Simulation summary

MgGeAs2O8 (C2/m, no. 12), lattice parameters set to MgGeP2O8 values by MVS → calculated energy band gap 3.63 eV
zinc-blende CdTe (F-43m) by PBEsol on HSE06 bands+SOC → isotropic average of the electron mobility at T = 300 K 1176 cm²/Vs, electron mobility parallel to the applied stress at 300 K 1176 cm²/Vs, average μ_e perpendicular to the stress direction at T = 300 K 1176 cm²/Vs, hole mobility μ_h at 300 K (averaged over directions) 87.68 cm²/Vs, longitudinal hole mobility μ_h (along the stress, T = 300 K) 87.68 cm²/Vs, average hole mobility perpendicular to the stress at 300 K 87.68 cm²/Vs; vs observed: electron mobility = 1050 cm²/(V s) (295 K), hole mobility = 100 cm²/(V s) (maximum value)
rhombohedral barium titanate (R3m, no. 160), uniaxial strain ∥ [1-100]: -0.8% by r2SCAN meta-GGA → wavenumber of the lowest-lying optical phonon at the Brillouin zone centre (negative if imaginary) 109.7 cm⁻¹, direction-averaged lattice contribution to the thermal conductivity at 300 K 5.687 W m⁻¹ K⁻¹, lattice thermal conductivity perpendicular to the c axis at 300 K 6.085 W m⁻¹ K⁻¹, κ_L along the c axis at 300 K 4.891 W m⁻¹ K⁻¹, directionally averaged lattice thermal conductivity at 300 K without isotope scattering 5.708 W m⁻¹ K⁻¹; vs observed: unstrained BaTiO3 (P4mm): thermal conductivity = 2.9 W/(m K) (322 K), thermal conductivity = 5.5 W/(m K) (in the basal plane, 300 K, steady state), thermal conductivity = 2.6 W/(m K) (single crystal, along c, 295 K, frequency-domain thermoreflectance)
ordered In0.5Al0.5P (P3m1, no. 156) by HSE06 hybrid DFT → calculated energy band gap 2.19 eV; vs observed: In0.5Al0.5P (alloy, F-43m): smallest direct gap = 2.61 eV (film, 6e+17 carriers per cm³, p-type cladding layer in laser structure, photoreflectance)
CaYPd4Ga2 (P-6m2) by DFT (PBEsol) → wavenumber of the lowest-lying optical phonon at the Brillouin zone centre (negative if imaginary) 62.60 cm⁻¹, ρ_ph(300 K) in the ab plane 12.49 micro-ohm cm, e-ph resistivity at 300 K (I ∥ c) 25.80 micro-ohm cm, e-ph coupling constant 0.341, conduction-electron mean free path at 300 K 8.411 nm
KZn4P2As (P4/mmm, no. 123) by DD-r²SCANH → calculated energy band gap 1.17 eV
MgCd2S3 (P-3m1) by r2SCAN meta-GGA → volume 19.5 Å³/atom
copper cadmium tin sulfide (Cu2CdSnS4) (I-4, no. 82) by HISS → calculated energy band gap 1.43 eV; vs observed: Cu2CdSnS4 (tetragonal, I-42m): band gap = 1.4 eV